cubic BaTiO3 (space group Pm-3m) / PBE / unit cell dimension a: 4.029 Å / crystal density: 5.919 g cm⁻³ / average nearest-neighbor distance: 2.182 Å; vs expt.: a = 3.98 Å (perovskite (E2_1), indexed as cubic perovskite type), density 6.02 g/cm³ (cubic)
4H-zinc monoselenide / RPBE / volume: 24.5 A^3/atom; vs expt.: ZnSe (F-43m): volume 22.76 Å³/atom (diffraction)
CdMnSSe (space group Cm), -1.5% biaxial strain in the (001) plane, other dimensions held / SevenNet-0 (machine-learned potential) / energy relative to the unstrained structure: 3.823 meV/atom / average in-plane stress (σxx + σyy)/2 (tensile > 0): -1.602 GPa
ZrTiSi4 (space group F222, No. 22), +4.5% [100]/[010] shear strain / PET-MAD-S 1.6 (machine-learned potential) / energy relative to the unstrained structure: 6.615 meV/atom / τ: 3.166 GPa
KTlCl2 (space group P-3m1, No. 164) / PET-MAD-S 1.6 (machine-learned potential) / enthalpy of formation: -1.71 eV/atom
GeSi2O6 (space group C222, No. 21) / PBEsol / enthalpy of formation: -2.43 eV/atom
SnSiWO6 (space group R3, No. 146) / rev-vdW-DF2 / enthalpy of formation: -2.08 eV/atom
CaFe2Nb2O9 (space group Cmc21, No. 36) / r2SCAN / maximum site-projected spin moment: 3.990 μ_B
MgCu2-type BaPt2 / PBE / Hill-averaged Poisson ratio: 0.323 / polycrystalline longitudinal sound velocity: 3.452 km/s / shear sound speed (polycrystalline): 1.765 km/s / Debye temperature ΘD from the average sound velocity: 210.0 K
alumotantite (aluminum orthotantalate), (010) in-plane biaxial strain of +1.6%, no out-of-plane cell relaxation / PBEsol / average nearest-neighbor distance: 1.914 Å / smallest first-neighbour distance of aluminum: 1.911 Å / longest center-to-vertex distance in the Al coordination polyhedron: 1.935 Å
Ti2CuAl (space group Pmmm, No. 47) / PBE / bulk modulus: 118 GPa
CoNi2Si6 (space group I4/mmm, No. 139), (110) in-plane biaxial strain of +1% / GFN1-xTB (tight binding) (remark: doubtful: it relaxed to a cell whose proportions differ from the given one's by over 8%) / volume: 14.7 A^3/atom
alpha-dititanium trioxide / r2SCAN+rVV10 (remark: doubtful: it includes the strain energy of another functional's geometry) / enthalpy of formation: -3.24 eV/atom; vs expt.: formation enthalpy -1520.9 kJ/mol (β, 298 K)
Al2AsP (space group R3m) / PBEsol / minimum optical phonon frequency ω_min at the Γ point (imaginary modes negative): 61.47 cm^-1 / ε∞ (isotropic average): 8.905 / zero-frequency electronic refractive index (directional average): 2.984 / Δn (ne − no): -0.005
hexagonal Mg2Ni, (11-20) in-plane biaxial strain of +1.2% / PBE / unit cell dimension a: 5.235 Å / c-axis lattice parameter: 13.36 Å / crystal density: 3.407 g cm⁻³ / average nearest-neighbor distance: 2.652 Å / smallest first-neighbour distance of magnesium: 2.665 Å / longest center-to-vertex distance in the Mg coordination polyhedron: 3.441 Å; vs expt.: unstrained Mg2Ni (Mg2Ni type, P6222): density 3.46 g/cm³; unstrained Mg2Ni (hexagonal, P6222): a = 5.19, c = 13.22 Å
Si3C2Ge (space group Imm2), -1.6% uniaxial strain along [100] / PET-MAD-S 1.6 (machine-learned potential) / volume: 12.9 A^3/atom
L10 iron palladium, at 1.5 gigapascals / AM05 / DOS near EF (about ±0.2 eV): 0.640 states/eV per atom / avg. Fermi velocity vF: 4.871 10⁵ m/s / spin polarization ratio near the Fermi energy: -57.34 % / maximum site-projected spin moment: 2.858 μ_B / enthalpy relative to the CsCl-type phase: -144.9 meV/atom; vs expt.: FePd (P4/mmm) at ambient pressure: ordered moment 3.01 μB (for Fe, extrapolated from room temperature to 0 K, by neutron diffraction)
sodalite-type magnesium monoxide, (001) in-plane biaxial strain of -3% / PBE / low-frequency dielectric constant: 4.5; vs expt.: unstrained MgO (Fm-3m): static permittivity 9.8 (bulk)
Co8SiGe3 (space group P-6m2, No. 187) / optB88-vdW / magnetic moment: 0.00 μB per atom
beta-quartz silicon(IV) oxide, uniaxially strained by +4.5% along [1-100], zero transverse strain / r2SCAN (remark: doubtful) / direction-averaged hole mass mh (harmonic mean): 2.637 m₀ / energy relative to the unstrained structure: 17.52 meV/atom
BePd (space group Pm-3m, No. 221), same cell size and shape as BeNi / PBE / DOS near EF (about ±0.2 eV): 0.287 states/eV per atom / avg. Fermi velocity vF: 6.499 10⁵ m/s
InGa4N5 (space group R3m, No. 160) / GFN1-xTB (tight binding) / bulk modulus: 94 GPa
gray tin (elemental tin) / PBEsol (remark: doubtful) / DOS near EF (about ±0.2 eV): 0.064 states/eV per atom
GeSi3O8 (space group C2/m), +2% uniaxial strain along [001] / rigid-ion Morse (force field) / energy relative to the unstrained structure: 3.667 meV/atom / applied uniaxial stress (σ > 0 for tension): 6.689 GPa
LiMgF3 (space group Pm-3m) / PBEsol / modulus of rigidity (Hill average): 42.23 GPa / Hill-averaged Young's modulus: 106.7 GPa / elastic constant C11: 162.3 GPa / elastic constant C12: 31.43 GPa / elastic constant C44: 31.28 GPa
PtIrGeSi (space group Pm, No. 6) / SevenNet-l3i5 (machine-learned potential) (remark: without LO-TO splitting) / highest Γ-point phonon frequency: 362 cm^-1
rock-salt zirconium(III) nitride, (001) in-plane biaxial strain of +3% / PET-MAD-S 1.6 (machine-learned potential) / energy relative to the unstrained structure: 32.87 meV/atom / average in-plane stress (σxx + σyy)/2 (tensile > 0): 13.61 GPa
HfVO4 (space group P-421m, No. 113), (001) in-plane biaxial strain of +2% / r2SCAN / magnetic moment: 0.17 μB per atom
NbTi3Al4 (space group Pmmm, No. 47), same cell size and shape as NbTi3Si4 / PBEsol / DOS near EF (about ±0.2 eV): 0.747 states/eV per atom
In4TeSeS2, 2D slab, uniaxial strain εyy = +1%, y in-plane and ⊥ shortest lattice vector / PBE / computed minimum direct band gap: 1.295 eV
CsCl-type ruthenium monosilicide, (110) in-plane biaxial strain of +3% / r2SCAN / minimum optical phonon frequency ω_min at the Γ point (imaginary modes negative): 134.2 cm^-1
Sn3Ge (space group P-4m2), -1.6% biaxial strain in the (001) plane / PBE / minimum optical phonon frequency ω_min at the Γ point (imaginary modes negative): 41.05 cm^-1